Computed values

| Compound | Space group | System | experimental value | Theory | Result |
|---|---|---|---|---|---|
| potassium chloride (KCl) | - | - | density = 2 g/cm³ (sylvite, specific gravity), a = 6.29 Å (face-centered cubic, powder) | r2SCAN meta-GGA | density ρ 1.987 g/cc; mean distance to the closest neighbouring atom 3.147 Å; cell length a 6.293 Å; mean Cl–neighbor distance (6 nearest neighbors) 3.147 Å |
| Fe2Co4AlGa | P4/nmm | 2 + 2 superlattice | - | DFT (PBEsol) | average DOS within approximately ±0.4 eV of the Fermi level 0.504 states/eV per atom; spin polarization near EF -13.29 %; largest atomic spin magnetic moment 2.724 μ_B |
| titanium nitride (TiN) | - | - | volume = 9.49 Å³/atom (diffraction) | GFN1-xTB (tight binding) | atomic volume 9.2 Å^3/atom |
| tetragonal Ta-Nb-Co compound TaNb3Co4 | I4mm | - | - | HSE06 hybrid DFT | atomic volume 14.0 Å^3/atom |